DFT results

Formula	Symmetry	Case	Theory	Remark	Result	experimental value
Ge4 Si3 Sn3	No. 8	-	PET-MAD-S 1.6 (machine-learned potential)	-	elastic Debye temperature 303.1 K	-
Sb2PCl	P3m1	at 6 GPa	PW91	-	density of states within about 0.4 eV of the Fermi level 0.317 states/eV per atom	-
Al2 Mn2 O7 Sr1	No. 15	-	r2SCAN meta-GGA	-	net magnetic moment 0.7 μB/atom	-
Al1 As6 In5	No. 8	-	r2SCAN meta-GGA	-	formation energy -0.4 eV/atom	-
bcc Ti	-	-	DFT (PBE)	doubtful: the cell is unstable against strain in DFT	elastic constant C11 92.26 GPa; elastic constant C12 113.7 GPa; elastic constant C44 40.68 GPa	-
c-Zr3N4	No. 220	-	DFT (PBEsol)	-	lattice constant a 6.705 Å; density 7.264 g/cm³; mean distance to the nearest neighbour 2.234 Å	a = 6.74 Å (cubic (c-Zr3N4)), density = 7.15 g/cm³ (cubic (c-Zr3N4))
PdAl2	Fm-3m	-	DFT (PBEsol)	-	volume 17 Å³/atom	-
Co2 Ir1 Ni1	No. 166	-	DFT (PBE)	not the ground state	mean Fermi velocity 2.699 10⁵ m/s; spin polarisation near the Fermi level -44.90 %; largest spin moment on one atom 1.769 μB; Drude plasma energy (mean over directions) 6.066 eV; Drude plasma energy (in the basal plane) 6.499 eV; Drude plasma energy (along c) 5.091 eV	-
Fe2 Pd1 Pt1	No. 47	-	BLYP	-	net magnetic moment 1.6 μB/atom	-
Hf1 S8 Ti2 W1	No. 187	-	PBE+D3(BJ)	-	formation energy -1.2 eV/atom	-
Li2O	Fm-3m	at 16 GPa	PET-MAD-S 1.6 (machine-learned potential)	-	volume 7 Å³/atom	Li2O (Fm-3m) at ambient pressure: volume = 8.18 Å³/atom (diffraction)
Cd1 Mg1 Se2	No. 160	biaxially strained by +1% in the (10-10) plane	DFT (PBE)	-	energy relative to the unstrained cell 1.172 meV/atom; mean in-plane stress, positive in tension 0.662 GPa	-
Be1 C1 Sn1 Te1	No. 24	-	TPSS	doubtful	density of states within about 0.2 eV of the Fermi level 0.142 states/eV per atom	-
Al1 N7 Sc6	No. 166	-	DFT-LDA	-	volume 10 Å³/atom	-
SC16 GaAs	-	P = 3 GPa	r2SCAN meta-GGA	-	volume 20 Å³/atom	GaAs (F-43m) at ambient pressure: volume = 22.59 Å³/atom (diffraction)
Se4 Si1 Sn1	No. 3	-	PBE+D3(BJ)	-	hole mass (harmonic mean over directions) 0.982 m_e	-
Mn1 S2 Zn1	No. 8	biaxially strained by -1.5% in the (010) plane	PW91	-	largest spin moment on one atom 4.274 μB	-
As3 Ga5 In1 P3	No. 6	-	PBE0@PBE	-	calculated smallest direct gap 2.163 eV	-
Bi1 Ge1 In3 Te7	No. 156	-	rVV10	-	formation energy -0.2 eV/atom	-
Mo3 S4 Se4 W1	No. 156	biaxially strained by +2% in the (0001) plane	r²SCAN+rVV10	doubtful: the gap is so narrow that the bands may be inverted	mean electron effective mass 0.55 m_e	-
Ba2ZrTiO6	Pmm2	at 6 GPa	DFT (PBEsol)	-	calculated band gap 2.4 eV	Ba2ZrTiO6 (alloy, Pm-3m) at ambient pressure: band gap = 3.3 eV (diffuse reflectance)
Hf2 N3 Nb1	No. 71	-	vdW-DF-cx	-	formation energy -1.9 eV/atom	-
CaLaAlO4	I4mm	-	DFT (PBEsol)	-	static dielectric constant 23	-
Mo4Se7Te	Cm	+2% uniaxial strain along [001], other dimensions held	GFN1-xTB (tight binding)	-	mean electron effective mass 0.82 m_e	-